Calculations on a random solid solution of Hf0.952Mo0.048S2 (P-3m1) with r2SCAN+rVV10 yield a volume of 22.2 Å3/atom.
With DFT-r2SCAN, we obtain for tetragonal SrCu2O4 (I4_1/a) a volume of 12.0 Å3/atom.
With r2SCAN+rVV10, we obtain for triclinic C14H14CoN2O8 (P-1) a volume of 8.7 Å3/atom. Measurements on C14H14CoN2O8 (P-1) find a volume of 9.29 Å³/atom (293 K, diffraction).
Calculations on a random solid solution of GaTeS (S content 11.4%) (P6_3/mmc) with r2SCAN+rVV10 yield a volume of 29.5 Å3/atom.
Calculations on rhombohedral BaNb2V2O11 (R-3m) with DFT-r2SCAN yield a volume of 15.7 Å3/atom.
With DFT-r2SCAN, we obtain for ZrRuAs (P-62m) a volume of 16.4 Å3/atom.
With DFT-r2SCAN, we obtain for baddeleyite (zirconia) a volume of 11.8 Å3/atom. Experiment gives it a volume of 11.72 Å³/atom (diffraction).
With DFT-r2SCAN, we obtain for orthorhombic BaCu(SeO3)2 (Pmn2_1) a volume of 15.8 Å3/atom. Experiment gives BaCu(SeO3)2 (Pmn21) a volume of 15.73 Å³/atom (diffraction).